First-principles data

At the DFT-PBEsol level, rhombohedral GaAlPAs (R3m) shows a lattice constant a of 3.934 Å, a lattice constant c of 19.27 Å, a density of 3.909 g/cm³, a mean distance to the nearest neighbour of 2.385 Å, a shortest distance from Ga to its first shell of neighbours of 2.362 Å and a longest distance from Ga to its first shell of neighbours of 2.428 Å.

In the lab, unstrained BPO4 (I-4) shows a = 4.345, c = 6.641 Å (powder, 295 K, X-ray diffraction). In the lab, unstrained BPO4 (high-cristobalite type, I-4) shows a density of 2.76 g/cm³ (flotation). According to DFT-r2SCAN, cristobalite-type BPO4 (I-4) (+1.5% biaxial strain in the (001) plane) has a lattice constant a of 4.420 Å, a lattice constant c of 6.606 Å, a density of 2.722 g/cm³, a mean distance to the nearest neighbour of 1.475 Å, a shortest distance from B to its first shell of neighbours of 1.465 Å and a longest distance from B to its first shell of neighbours of 1.465 Å.

According to DFT-r2SCAN, PbBi2HfO6 (R32) (at 6 GPa) has a lattice constant a of 6.102 Å, a lattice constant c of 14.34 Å, a density of 9.694 g/cm³, a mean distance to the nearest neighbour of 2.129 Å and a mean distance from the Hf site to its 3 nearest neighbours of 1.922 Å.

At the PBE+U level, CoCrO3 (R3c) shows a lattice constant a of 4.943 Å and a lattice constant c of 13.43 Å.

Experimentally, HfS3 (P21/m) has a = 5.092, b = 3.595, c = 8.967 Å (diffraction, on the paper's own axes). Experimentally, unstrained HfS3 (P21/m) has a density of 5.7 g/cm³. According to PBE+D3(BJ), monoclinic HfS3 (P21/m) (-3% uniaxial strain along [001]) has a lattice constant a of 5.061 Å, a lattice constant b of 3.587 Å, a lattice constant c of 8.609 Å, a density of 5.873 g/cm³, a mean distance to the nearest neighbour of 2.329 Å and a shortest distance from Hf to its first shell of neighbours of 2.571 Å.

According to DFT-PBE, ScCuTe2 (P3m1) (-1% uniaxial strain along [11-20]) has a lattice constant a of 4.236 Å, a lattice constant c of 6.813 Å, a density of 5.744 g/cm³, a mean distance to the nearest neighbour of 2.665 Å, a shortest distance from Sc to its first shell of neighbours of 2.907 Å and a longest distance from Sc to its first shell of neighbours of 3.026 Å.

At the DFT-PBEsol level, tetragonal HfZrN2F2 (P-4m2) (+1% uniaxial strain along [110]) shows a lattice constant a of 3.640 Å, a lattice constant c of 5.119 Å, a density of 8.219 g/cm³, a mean distance to the nearest neighbour of 2.217 Å, a shortest distance from N to its first shell of neighbours of 2.224 Å and a longest distance from N to its first shell of neighbours of 2.226 Å.

According to DFT-PBE, orthorhombic CsSrBr3 (Pnma) (+1% biaxial strain in the (001) plane) has a lattice constant a of 8.637 Å, a lattice constant b of 12.04 Å, a lattice constant c of 8.224 Å, a density of 3.576 g/cm³, a mean distance to the nearest neighbour of 3.194 Å and a shortest distance from Cs to its first shell of neighbours of 3.713 Å.

At the rev-vdW-DF2 level, monoclinic Ge8S2Se5Te (Pm) (-1% uniaxial strain along [100]) shows a lattice constant a of 8.670 Å, a lattice constant b of 3.907 Å, a lattice constant c of 11.10 Å, a density of 5.156 g/cm³, a mean distance to the nearest neighbour of 2.551 Å and a shortest distance from Te to its first shell of neighbours of 2.761 Å.

At the rVV10 level, rhombohedral InSbSeTe2 (R3m) shows a lattice constant a of 4.293 Å, a lattice constant c of 29.63 Å, a density of 6.011 g/cm³ and a mean distance to the nearest neighbour of 2.993 Å.

According to DFT-PBE, a freestanding sheet of Mo2SeTe3 has a lattice constant a of 3.487 Å, a lattice constant b of 6.034 Å, a mean distance to the nearest neighbour of 2.638 Å, a height between the outermost atoms of 3.688 Å, a shortest distance from Te to its first shell of neighbours of 2.720 Å and a longest distance from Te to its first shell of neighbours of 2.736 Å.

Measurements on SrF2 (CaF2 type, Fm-3m) at ambient pressure find a = 5.79 Å. Measurements on SrF2 (fluorite, Fm-3m) at ambient pressure find a density of 4.277 g/cm³ (298 K, X-ray). According to DFT-PBE, strontiofluorite (SrF2) (at 8 GPa) has a lattice constant a of 5.667 Å, a density of 4.584 g/cm³, a mean distance to the nearest neighbour of 2.454 Å, a shortest distance from F to its first shell of neighbours of 2.454 Å, a longest distance from F to its first shell of neighbours of 2.454 Å and a change in volume of -9.399 %.

At the DFT-PBEsol level, BaSrRuO4 (I4mm) (-3% biaxial strain in the (001) plane) shows a lattice constant a of 3.769 Å, a lattice constant c of 13.34 Å, a density of 6.839 g/cm³, a mean distance to the nearest neighbour of 2.151 Å, a shortest distance from Sr to its first shell of neighbours of 2.614 Å and a longest distance from Sr to its first shell of neighbours of 2.669 Å.

At the DFT-PBE level, TaNbCN (Pmm2) shows a lattice constant a of 2.875 Å, a lattice constant b of 3.010 Å, a lattice constant c of 10.39 Å, a density of 11.07 g/cm³ and a mean distance to the nearest neighbour of 2.243 Å.

At the DFT-PBEsol level, a freestanding sheet of SiV2MoO10 shows a lattice constant a of 6.173 Å, a mean distance to the nearest neighbour of 1.667 Å, a height between the outermost atoms of 6.022 Å, a shortest distance from Si to its first shell of neighbours of 1.657 Å and a longest distance from Si to its first shell of neighbours of 1.657 Å.

According to rev-vdW-DF2, CuGe2SnO5 (P3m1) (+0.5% biaxial strain in the (0001) plane) has a lattice constant a of 3.190 Å, a lattice constant c of 15.13 Å, a density of 5.076 g/cm³, a mean distance to the nearest neighbour of 2.026 Å, a shortest distance from O to its first shell of neighbours of 1.842 Å and a longest distance from O to its first shell of neighbours of 2.120 Å.